First-principles data

When Gd2Ni3 in Cmce is calculated with r²SCAN, the enthalpy of formation is -0.32 eV per atom.
When AgCdGaTe3 in Cm is calculated with r2SCAN+rVV10, the net magnetic moment μ is 0.00 μB per atom.
We ran r²SCAN on CsPd₅As₃ in Cmcm and found that its enthalpy of formation is -0.46 eV per atom.
We ran r²SCAN on Ti₂TaSi₂(001) in P4/mbm and found that its ΔE_ads of undissociated H₂O at the r²SCAN level is -1.03 eV.
We ran r2SCAN+rVV10 on Nb₃MoSe₈ in R3m and found that its theoretical lowest direct bandgap is 0.16 eV.
When Hf₂Ta₂Rh(110) in I4/mmm is calculated with r²SCAN, the surface energy per unit area is 2.21 J m⁻².
We ran the study of a defect (r2SCAN, against HSE06's band edges) on Sn on Si's site in SiN2 in Pa-3 and found that its defect formation energy (DFE) with E_F at the center of the band gap, under defect-favoring growth conditions is 2.20 eV.
When ErPaO₄ in P4/mmm is calculated with r²SCAN, the enthalpy of formation is -4.05 eV per atom.
We ran r²SCAN on Hf₂NbIn in Cmcm and found that its D_calc is 11.37 g/cc, its formation energy ΔE_cp relative to the most competing phases is 19 meV/atom, its cohesive energy per atom is 5.55 eV per atom and its DOS at E_F is 0.83 per eV per atom.
We ran r²SCAN on interstitial Se in Nb5Ge in Cmmm and found that its excess volume of the cell with one added Se atom over the pristine cell is 23.5 Å³ and its change in total magnetization of the cell upon insertion of one Se atom is 0.00 μ_B.
When yttrium vanadate in I4₁/amd is calculated with r2SCAN+U, the shear modulus is 53 GPa and the modulus of elasticity in tension is 141 GPa. Experiment gives it a Young's modulus of 133 GPa.
We ran HSE on AgCuHgGeTe4 in I-4 and found that its theoretical lowest direct bandgap is 0.22 eV and its theoretical electronic band gap E_g with SOC included is 0.00 eV.
When Zr₂Ge in P6̄2m is calculated with r²SCAN, the enthalpy of formation is -0.78 eV per atom.
When Na₂Mg₂O₃(203̄) in P2₁/c is calculated with r²SCAN, the surface energy per unit area is 1.04 J m⁻².
We ran the study of a molecule's splitting in DFT (r2SCAN, on a path from the gas that only a learned potential relaxed) on B2 TiCo(111) in Pm3̄m (remark: on (111)) and found that its ΔE‡_diss from NH₃(g) (r²SCAN) is 0.00 eV.
When Cu₂ZnSiTe₂S₂ in Fmm2 is calculated with r²SCAN, the shear modulus is 31 GPa and the modulus of elasticity in tension is 80 GPa.
When Mg₁₆Co₁₅PdGe₁₆ in I4̄2m is calculated with r²SCAN (remark: the magnetic order is undecided), the net magnetic moment μ is 0.04 μB per atom.
We ran r²SCAN on Ta₃Ni in P4₂/n and found that its mean atomic volume is 16.3 Å^3/atom.
When Zr₃TiN₄ in Cmmm is calculated with r²SCAN, the net magnetic moment μ is 0.00 μB per atom.
When Ca6HfO8 in Fm-3m (temperature: 300) is calculated with Boltzmann equation in PET-MAD, on a structure that the potential relaxed and DFT didn't, the wave-like tunneling fraction of κ_L at 300 K from the Boltzmann transport equation with a machine learning potential is 5.18 %, the 4ph share of the total scattering rate of heat-carrying phonons at 300 K (phonon BTE with an ML potential) is 3.3 %, the mean free path above which phonons carry half of the heat at 300 K (Boltzmann transport, machine-learned potential) is 45.6 nm, the a-axis lattice thermal conductivity at 300 K (BTE, machine-learned potential) is 7.64 W/m·K, the lattice thermal conductivity along the b axis at 300 K from the Boltzmann transport equation with a machine-learning potential is 7.64 W/m·K and the c-axis lattice thermal conductivity at 300 K from the Boltzmann transport equation with a machine-learned potential is 7.64 W/m·K.
We ran r2SCANh on wurtzite AlN in P63mc and found that its enthalpy of formation is -1.66 eV per atom. Experimentally, it has a formation enthalpy of -318 kJ/mol, or -1.648 eV/atom (298.15 K).
When CaAl2As2O7 in R32 is calculated with r²SCAN, the D_calc is 3.41 g/cc, the formation energy ΔE_cp relative to the most competing phases is 16 meV/atom and the cohesive energy per atom is 5.39 eV per atom.
We ran r2SCAN+rVV10 on CaYO₂(O₂) in Cm and found that its net magnetic moment μ is 0.00 μB per atom.
We ran LDA on CaRh2Ge2 in I4/mmm and found that its bulk modulus B_0 is 127 GPa.
When SrLa₂O₄(001) in Pnma is calculated with r²SCAN, the valence band maximum below the vacuum level is 5.32 eV.
When a neutral Tl vacancy in Ho5Tl2Ga in I4/mcm is calculated with r²SCAN (remark: 4f moments left out), the change in net spin moment caused by a single vacancy is 0.43 μ_B.
When In₆WO₁₂ in R3̄ is calculated with HSE06 with spin-orbit coupling where it matters, at 300 K, the HSE06 electron DOS mass is 0.28 m_0.
We ran a hydrogen-like model (on r2SCAN's band mass) on selenium at the phosphorus position in Be₂Ge₂As₃P in C2 (remark: a hydrogen-like estimate) and found that its E_C − E_D (HSE06) is 0.04 eV and its HSE06 trap depth of the deepest defect level, relative to the nearest band edge is 0.04 eV.
We ran r²SCAN on zirconium(IV) molybdate in Pmn2₁ and found that its mean atomic volume is 18.1 Å^3/atom. Experimentally, it has a volume of 17.87 Å³/atom (diffraction).
We ran r2SCAN+U on Mo₃₁SbO₄₈ in R3 and found that its D_calc is 6.61 g/cc and its formation energy ΔE_cp relative to the most competing phases is 26 meV/atom.
We ran r²SCAN on MgPd₆In in I4mm and found that its net magnetic moment μ is 0.00 μB per atom.
When Sr₄TiN₄ in P1̄ is calculated with r²SCAN, the shear modulus is 35 GPa and the modulus of elasticity in tension is 91 GPa.